Simulation summary

Calculations on Cu3Au-type Pd3Sn with HSEsol yield a V/N of 15.5 Å^3/atom. When it is measured, the volume is 15.61 Å³/atom (diffraction). With optB86b-vdW, we obtain for α-germanium selenide a length of lattice vector a of 10.928 angstrom, a unit cell dimension b of 3.877 angstrom and a lattice parameter c of 4.392 angstrom. As measured, GeSe (Pnma) has a = 10.82, c = 4.403 Å (orthorhombic black-phosphorus-like, Pnma setting, X-ray diffraction, on the paper's own axes). With r2SCAN0, we obtain for rhombohedral potassium iodate a V/N of 17.6 Å^3/atom. In the lab, KIO3 (P1) shows a volume of 17.76 Å³/atom (diffraction). Calculations on orthorhombic lanthanum ferrite (Pnma) with r2SCAN+rVV10 yield an enthalpy of formation of -2.85 eV atom⁻¹. Measurements on LaFeO3 (Pnma) find a formation enthalpy of -1351 kJ/mol (compiled experimental thermochemistry). With MS2, we obtain for spinel ZnGa2O4 (Fd-3m) a computed Eg of 2.65 eV. With B3LYP, we obtain for perovskite potassium copper fluoride (I4/mcm) a computed Eg of 4.34 eV. With r²SCAN, we obtain for ordered Mg0.75Cd0.25 (P6_3/mmc) a length of lattice vector a of 6.246 angstrom and a lattice parameter c of 5.037 angstrom. As measured, Mg0.75Cd0.25 (P63/mmc) has a = 6.28, c = 5.08 Å (DO19). Calculations on fluorite ceria with r²SCAN yield a V/N of 13.4 Å^3/atom. When CeO2 (Fm-3m) is measured, the volume is 13.18 Å³/atom (298 K, diffraction). Calculations on Cu2O(SO4) (C2/m) with r2SCANh yield a V/N of 11.8 Å^3/atom. As measured, it has a volume of 11.94 Å³/atom (diffraction). With GGA-PBEsol, we obtain for LaPt (Cmcm) a length of lattice vector a of 3.937 angstrom, a unit cell dimension b of 10.983 angstrom and a lattice parameter c of 4.499 angstrom. In the lab, it shows a = 3.974, b = 11.037, c = 4.558 Å (on the paper's own axes). With HSE06, we obtain for copper diphosphide (CuP2) (P2_1/c) a length of lattice vector a of 5.809 angstrom, a unit cell dimension b of 4.814 angstrom, a lattice parameter c of 7.531 angstrom and a β of 112.59 degrees. Experimentally, it has a = 5.8, b = 4.806, c = 7.526 Å (X-ray diffraction, on the paper's own axes). With an optimally tuned hybrid, we obtain for Na3VB6O13 (P2_12_12_1) (structure from r2SCAN relaxation) a computed direct gap Eg^dir of 6.61 eV. Calculations on Magnéli phase V5O9 with PBE0 yield a length of lattice vector a of 5.496 angstrom, a unit cell dimension b of 6.929 angstrom, a lattice parameter c of 8.413 angstrom, a lattice angle α of 70.81 degrees, a β of 74.83 degrees and a lattice angle γ of 72.16 degrees. When it is measured, a = 5.467, b = 7.007 Å (X-ray diffraction, on the paper's own axes). Calculations on LaAu2Ge2 (I4/mmm) with HSE06+D3 yield a TD of 261 K. Calculations on hexagonal lanthanum oxysulfide (P-3m1) with optB88-vdW yield a length of lattice vector a of 4.056 angstrom and a lattice parameter c of 6.951 angstrom. Experimentally, it has a = 4.049, c = 6.939 Å (diffraction). Calculations on rhenium trichloride (ReCl3) (R-3m) with rev-vdW-DF2 yield a length of lattice vector a of 10.231 angstrom and a lattice parameter c of 20.405 angstrom. Experimentally, it has a = 10.33, c = 20.36 Å (diffraction).